Calculated properties

We ran r2SCAN+U+rVV10 on Cs$_{3}$Cr$_{2}$Br$_{9}$ (space group P6$_{3}$/mmc, no. 194) and found that its maximum phonon wavenumber is 293 cm⁻¹, its centroid of the phonon DOS is 113 cm⁻¹, its T$_{D}$ derived from the average phonon frequency is 217 K, its largest gap in the phonon spectrum is 74 cm⁻¹, its vibrational energy at 0 K is 21.0 meV per atom and its specific heat c$_{v}$ at 298 K is 0.276 kJ/(kg K).
When NaMnF$_{4}$ (space group P2$_{1}$/c, no. 14) is calculated with r2SCAN+U, the maximum phonon wavenumber is 693 cm⁻¹, the highest LO phonon frequency at Γ is 692 cm⁻¹, the centroid of the phonon DOS is 276 cm⁻¹, the T$_{D}$ derived from the average phonon frequency is 530 K, the largest gap in the phonon spectrum is 54 cm⁻¹ and the vibrational energy at 0 K is 51.4 meV per atom.
As measured, BaFe2Se3 (orthorhombic, double chains of edge-sharing FeSe4 tetrahedra, Pnma) has a Debye temperature of 205 K (single crystal, calorimetric, heat capacity). We ran r2SCAN+rVV10 on BaFe$_{2}$Se$_{3}$ (space group Pmc2$_{1}$, no. 26) and found that its maximum phonon wavenumber is 300 cm⁻¹, its highest LO phonon frequency at Γ is 300 cm⁻¹, its centroid of the phonon DOS is 144 cm⁻¹, its T$_{D}$ derived from the average phonon frequency is 277 K, its largest gap in the phonon spectrum is 10 cm⁻¹ and its vibrational energy at 0 K is 26.8 meV per atom.
We ran r2SCAN meta-GGA on MgAl$_{2}$TeO$_{6}$ (space group C2/c, no. 15) and found that its maximum phonon wavenumber is 962 cm⁻¹, its highest LO phonon frequency at Γ is 962 cm⁻¹, its centroid of the phonon DOS is 424 cm⁻¹, its T$_{D}$ derived from the average phonon frequency is 813 K, its largest gap in the phonon spectrum is 44 cm⁻¹ and its vibrational energy at 0 K is 78.8 meV per atom.
When MgAl$_{2}$VO$_{6}$ (space group P1, no. 1) is calculated with r2SCAN+U, the maximum phonon wavenumber is 837 cm⁻¹, the highest LO phonon frequency at Γ is 837 cm⁻¹, the centroid of the phonon DOS is 448 cm⁻¹, the T$_{D}$ derived from the average phonon frequency is 859 K, the largest gap in the phonon spectrum is 0 cm⁻¹ and the vibrational energy at 0 K is 83.3 meV per atom.
When BaV$_{6}$O$_{11}$ (space group Cmcm, no. 63) is calculated with r2SCAN+U, the maximum phonon wavenumber is 731 cm⁻¹, the centroid of the phonon DOS is 362 cm⁻¹, the T$_{D}$ derived from the average phonon frequency is 695 K, the largest gap in the phonon spectrum is 34 cm⁻¹, the vibrational energy at 0 K is 67.3 meV per atom and the specific heat c$_{v}$ at 298 K is 0.555 kJ/(kg K).
We ran r2SCAN meta-GGA on Ca$_{11}$(CN$_{2}$)$_{2}$N$_{6}$ (space group P4$_{2}$/mnm, no. 136) and found that its maximum phonon wavenumber is 2090 cm⁻¹, its centroid of the phonon DOS is 361 cm⁻¹, its T$_{D}$ derived from the average phonon frequency is 692 K, its largest gap in the phonon spectrum is 733 cm⁻¹, its vibrational energy at 0 K is 67.1 meV per atom and its specific heat c$_{v}$ at 298 K is 0.755 kJ/(kg K).
When NaHoGeO$_{4}$ (space group Pnma, no. 62) is calculated with r2SCAN meta-GGA, the maximum phonon wavenumber is 859 cm⁻¹, the highest LO phonon frequency at Γ is 859 cm⁻¹, the centroid of the phonon DOS is 346 cm⁻¹, the T$_{D}$ derived from the average phonon frequency is 664 K, the largest gap in the phonon spectrum is 101 cm⁻¹ and the vibrational energy at 0 K is 64.4 meV per atom.
When Ba$_{4}$Cu$_{3}$SnO$_{9}$ (space group Pm$\bar{3}$n, no. 223) is calculated with r2SCAN meta-GGA, the maximum phonon wavenumber is 687 cm⁻¹, the centroid of the phonon DOS is 261 cm⁻¹, the T$_{D}$ derived from the average phonon frequency is 500 K, the largest gap in the phonon spectrum is 55 cm⁻¹, the vibrational energy at 0 K is 48.5 meV per atom and the specific heat c$_{v}$ at 298 K is 0.363 kJ/(kg K).
We ran r2SCAN+rVV10 on KBaPS4 (space group Pnma) and found that its maximum phonon wavenumber is 590 cm⁻¹, its highest LO phonon frequency at Γ is 590 cm⁻¹, its centroid of the phonon DOS is 213 cm⁻¹, its T$_{D}$ derived from the average phonon frequency is 408 K, its largest gap in the phonon spectrum is 122 cm⁻¹ and its vibrational energy at 0 K is 39.6 meV per atom.
When LiEuPS$_{4}$ (space group I4$_{1}$/acd, no. 142) is calculated with r2SCAN meta-GGA, the maximum phonon wavenumber is 583 cm⁻¹, the centroid of the phonon DOS is 251 cm⁻¹, the T$_{D}$ derived from the average phonon frequency is 482 K, the largest gap in the phonon spectrum is 77 cm⁻¹, the vibrational energy at 0 K is 46.7 meV per atom and the specific heat c$_{v}$ at 298 K is 0.471 kJ/(kg K).
When Bi$_{2}$NiAlO$_{6}$ (space group R3, no. 146) is calculated with r2SCAN+U (remark: may be too low, without LO-TO splitting), the maximum phonon wavenumber is 645 cm⁻¹.
We ran r2SCAN meta-GGA on wurtzite-stannite Cu$_{2}$HgGeS$_{4}$ (space group Pmn2$_{1}$, no. 31) and found that its maximum phonon wavenumber is 392 cm⁻¹, its highest LO phonon frequency at Γ is 392 cm⁻¹, its centroid of the phonon DOS is 193 cm⁻¹, its T$_{D}$ derived from the average phonon frequency is 369 K, its largest gap in the phonon spectrum is 56 cm⁻¹ and its vibrational energy at 0 K is 35.8 meV per atom.
When Cs$_{2}$KAs (space group P6$_{3}$/mmc, no. 194) is calculated with r2SCAN+rVV10, the maximum phonon wavenumber is 145 cm⁻¹, the highest LO phonon frequency at Γ is 145 cm⁻¹, the centroid of the phonon DOS is 71 cm⁻¹, the T$_{D}$ derived from the average phonon frequency is 136 K, the largest gap in the phonon spectrum is 11 cm⁻¹ and the vibrational energy at 0 K is 13.2 meV per atom.
Experiment gives YB2C2 (P4/mbm) a Debye temperature of 680 K (polycrystal, calorimetric, T^3 term of the heat capacity). When YB$_{2}$C$_{2}$ (space group P4/mbm, no. 127) is calculated with r2SCAN meta-GGA, the maximum phonon wavenumber is 1339 cm⁻¹, the centroid of the phonon DOS is 593 cm⁻¹, the T$_{D}$ derived from the average phonon frequency is 1137 K, the largest gap in the phonon spectrum is 114 cm⁻¹, the vibrational energy at 0 K is 110.3 meV per atom and the specific heat c$_{v}$ at 298 K is 0.523 kJ/(kg K).
We ran r2SCAN+rVV10 on K$_{2}$GeAs$_{2}$ (space group Ibam, no. 72) and found that its maximum phonon wavenumber is 279 cm⁻¹, its centroid of the phonon DOS is 133 cm⁻¹, its T$_{D}$ derived from the average phonon frequency is 255 K, its largest gap in the phonon spectrum is 7 cm⁻¹, its vibrational energy at 0 K is 24.7 meV per atom and its specific heat c$_{v}$ at 298 K is 0.398 kJ/(kg K).